According to PET-MAD-S 1.6 (machine-learned potential), the (100) surface of Cs2PdI6 [I4/mmm] (9.2 Å film) has a surface energy γ of 0.12 J/m2. According to DFT (PBEsol), SnSi5Ge5C [Pm] has a DOS near EF (about ±0.4 eV) of 0.123 states/eV per atom, a maximum zone-centre phonon frequency ω_max of the modelled cell of 589.1 cm-1 and an energy relative to the composition-weighted average of SnSi5Ge6 and SnSi5C6 in their Pm forms of 188.0 meV atom⁻¹. At the r2SCAN meta-GGA level, the (010) surface plane of RuVO4 [Cmmm] (9.9 Å thick) shows a computed band gap of 0.00 eV. At the PBE+D3(BJ) level, As substituting for Se (site 2 of 2) in Al4TeSe2S [P3m1] (1 in 8) shows an energy of substitution of 1.73 eV. According to HSE06@PBE, the (010) surface plane of BeCd2SSe2 [Imm2] (6.1 Å thick) has a computed lowest direct bandgap of 2.172 eV. At the HSE06@PBE level, a sheet of InTeI [P2_1/c] (2-layer stack) shows a computed band gap of 1.88 eV. At the PBE+D3(BJ) level, In2SeS [P63mc] shows a cell parameter a of 3.944 Å, a unit cell dimension c of 16.42 Å, a crystallographic density Dx of 5.113 g/cm³, an average nearest-neighbor distance of 2.592 Å and a mean layer spacing of 8.212 Å. At the DFT (PBE) level, CaLaSn [P6_3/mmc] shows a DOS near EF (about ±0.4 eV) of 0.756 states/eV per atom. At the r2SCAN meta-GGA level, a sheet of In5GaTe6 shows a cell parameter a of 4.293 Å, a cell parameter along the b axis of 11.36 Å, an average nearest-neighbor distance of 2.764 Å, a height difference Δz between the highest and lowest atoms of 5.633 Å and a Ga–neighbour distance averaged over the 4 closest atoms of 2.687 Å. According to r2SCAN meta-GGA, the (001) surface plane of scheelite-type HfGeO4 (8.0 Å thick) has a computed band gap of 4.39 eV. At the rVV10 level, AlB5N6 [P-62m] shows a bulk modulus B0 of 124 GPa. According to MACE-MPA-0 (machine-learned potential), ZnHg3S4 [P-43m] has an E_form of -0.29 eV/atom. At the PET-OMat-S (machine-learned potential) level, In2Ga2AsP3 [Pm] shows an atomic volume of 24.3 Å³ per atom. According to HSE06 hybrid DFT, a sheet of MgMnZn2Cl8 has a net magnetization of 0.42 μB per atom. According to DFT (PBE), Li3YBi2 [P-3m1] (remark: doubtful) has a DOS near EF (about ±0.2 eV) of 0.068 states/eV per atom. As measured, Co (P63/mmc) has a volume of 11.08 Å³/atom (diffraction). According to EAM (force field), hcp Co [P6_3/mmc] has an atomic volume of 11.1 Å³ per atom. According to DFT-LDA, CsBrF [I4/mmm] (remark: doubtful: it includes the strain energy of another functional's geometry) has an E_form of -2.09 eV/atom. At the PBE+D3(BJ) level, the (11-20) surface plane of Mg2CdZnO4 [R-3m] (4.6 Å thick) shows a work function of 4.39 eV. At the DFT (PBEsol) level, chalcopyrite MgSiAs2 shows an E_form of -0.28 eV/atom. According to r2SCAN+D3(BJ)-ATM, the (110) surface of C [Fd-3m] (13.8 Å film, hydrogen-capped) has a CBM depth below vacuum of 0.59 eV. At the PBE+D3(BJ) level, a sheet of Hg3AsSe3SI [P63mc] (1 layer) shows a harmonic average of the effective mass of holes over crystal directions of 0.517 m₀. At the DFT (PBEsol) level, the (010) surface plane of PdNiGeSi [P2_1/m] (6.9 Å thick) shows a DOS near EF (about ±0.2 eV) of 0.475 states/eV per atom. At the DFT-LDA level, arsenic substituting for sulfur (site 1 of 3) in Sn2PtS6 [P-3m1] (1/24 substitution) (remark: doubtful: the moment doesn't fit the electron count, so bands are partly filled on this k-mesh) shows a computed gap between the highest occupied and lowest unoccupied levels of 0.000 eV. At the DFT (PBEsol) level, InGaAlP3 [Cm] (remark: doubtful: it includes the strain energy of another functional's geometry) shows an energy relative to the composition-weighted average of Ga2AlP3 and In2AlP3 in their Imm2 forms of 5.826 meV atom⁻¹. At the DFT (PBE) level, Te substituting for P in Ga4As3P [P-43m] (1 in 4) (remark: doubtful: it includes the strain energy of another functional's geometry) shows an energy of substitution of 0.95 eV. At the HSEsol level, the (11-20) surface plane of Al2CTe [R3m] (12.7 Å thick) shows a computed band gap of 1.04 eV. According to DFT-LDA, a sheet of ScVTe10 [Amm2] (2-layer stack) (remark: doubtful) has a work function of 4.78 eV. According to r2SCAN+D3(BJ), HfSnTe2S2 [P2/m] has a crystallographic density Dx of 6.105 g/cm³, an average nearest-neighbor distance of 2.682 Å, a cell parameter a of 6.585 Å, a cell parameter along the b axis of 3.737 Å, a unit cell dimension c of 6.863 Å and a β angle of the conventional unit cell of 96.80 deg. At the optB88-vdW level, substitutional cobalt in Cu (1/27 substitution) shows a DOS near EF (about ±0.4 eV) of 0.374 states/eV per atom, a total spin magnetic moment of the cell of 0.007 Bohr magnetons and a maximum spin magnetic moment on a single atom of 0.007 Bohr magnetons. According to DFT (PBEsol), the (100) surface plane of Mg4ZnO5 [C2/m] (4.3 Å thick) has an average nearest-neighbor distance of 1.855 Å, a slab thickness d between the centres of the outermost atoms of 3.376 Å and a shortest interatomic distance of 1.809 Å. At the DFT (PBE) level, a neutral Mg-on-Zn antisite in Mg2AgZn [Fm-3m] (32-atom cell) shows an average nearest-neighbor outward relaxation at the defect site of 0.092 Å and a maximum host-atom displacement of 0.092 Å. According to DFT-LDA, silicon substituting for arsenic (site 3 of 4) in AlInGa4As6 [Cm] (1/18 substitution) has a computed maximum bandgap in the neighbourhood of the Fermi energy of 0.418 eV and a computed gap between the highest occupied and lowest unoccupied levels of 0.000 eV.